First-principles data

| formula | symmetry | system | measured | theory | remark | result |
|---|---|---|---|---|---|---|
| orthorhombic W3TaS6Te2 | Imm2 | - | - | r2SCAN+D3(BJ) | - | DOS within ~0.4 eV of E_F 0.293 states/eV per atom |
| monoclinic NbVIr10 | C2/m | - | - | vdW-DF-cx | - | DOS within ~0.4 eV of E_F 0.718 states/eV per atom |
| tetragonal BaCu3Si | P4/nmm | - | - | SevenNet-0 (machine-learned potential) | - | heat of formation -0.20 eV/atom |
| rhombohedral TaNb6Co6 | R-3m | +1.5% biaxial strain parallel to (10-10) | - | r2SCAN meta-GGA | - | calculated band gap 0.00 eV |
| PtZrSnSe6 | P312 | - | - | HSE06 hybrid DFT | - | calculated band gap 1.24 eV |
| rhombohedral Ba4CaTe5 | R-3m | +3% biaxial strain parallel to (0001) | - | r2SCANh | - | calculated band gap 2.30 eV |
| orthorhombic lead dioxide (PbO2) | Pnma | +1.5% biaxial strain parallel to (010) | unstrained PbO2 (P42/mnm): volume = 13.87 Å³/atom (diffraction) | r2SCAN meta-GGA | - | volume 13.7 A^3/atom |
| triclinic C8H26Al2N4 | P-1 | (001) biaxial strain, ε_∥ = +2%, ε_⊥ = 0 | - | r2SCAN+D3(BJ)-ATM | - | calculated minimum direct band gap 4.197 eV |
| tetragonal LaFe2Zn2C | P4/mmm | - | - | DFT (PBEsol) | - | magnetic moment 0.04 μB per atom |
| Li3POSe3 | Cm | - | - | r2SCAN meta-GGA | - | conduction-band effective mass 1.01 m_0 |
| rhombohedral RaMoF6 | R-3m | - | - | r2SCAN meta-GGA | - | largest single-site spin moment (m_max) 1.738 μ_B |
| Sn2TiTe2Se4 | C2/m | - | - | r2SCAN meta-GGA | - | DOS within ~0.2 eV of E_F 0.391 states/eV per atom |
| tetragonal HfWO4 | P4/nmm | +2% biaxial strain parallel to (001) | - | DFT-LDA | - | calculated band gap 0.00 eV |
| rhombohedral Sc4NiPt2Pd | R-3m | - | - | r2SCAN meta-GGA | - | heat of formation -1.04 eV/atom |
| monoclinic YTaN2O | P21/c | - | - | DFT (PBEsol) | - | conduction-band effective mass 0.54 m_0 |
| cubic Ir7Ni | Fm-3m | under uniaxial strain of +3% in the [110] direction | - | PET-OMat-S (machine-learned potential) | - | volume 14.4 A^3/atom |
| Sc2HfZr3Zn6 | I4mm | -1% biaxial strain in the (001) plane | - | PET-OMat-S (machine-learned potential) | - | E_strain 0.689 meV/atom; mean biaxial stress (tension positive) -0.571 GPa |
| tetragonal cupric oxide (CuO) | P42/mmc | - | CuO (C2/c): volume = 10.11 Å³/atom (diffraction) | r2SCAN meta-GGA | - | volume 10.8 A^3/atom |
| MgHg2Be2Te5 | R3m | at 4 GPa | - | DFT (PBEsol) | - | conduction-band effective mass 0.10 m_0 |
| iron oxychloride (FeOCl) | - | freestanding sheet | - | HSEsol | not the ground state; doubtful: this k-mesh is coarse for a metal | E_vac − E_VBM 8.41 eV |
| cubic NaBaZnBi | F-43m | cell parameters taken from NaBaHgBi | - | LAK | - | calculated band gap 0.79 eV |
| rhombohedral SrBiFeNbO6 | R3 | (0001) biaxial strain, ε_∥ = -2.25%, ε_⊥ = 0 | - | r2SCAN meta-GGA | - | largest single-site spin moment (m_max) 3.529 μ_B; E_strain 13.19 meV/atom; mean biaxial stress (tension positive) -7.473 GPa |
| PbSnO3 | R3c | - | - | DFT (PBEsol) | - | energy at which optical absorption first reaches 10 per micrometre 3.157 eV; R(589 nm) 21.52 %; n at 589 nm 2.731; k (589 nm) 0.000; k (193 nm) 1.871 |
| tetragonal Hf2GeSiO8 | I-4 | - | - | SCAN | doubtful | orientationally averaged effective hole mass (harmonic average) 1.481 m_0 |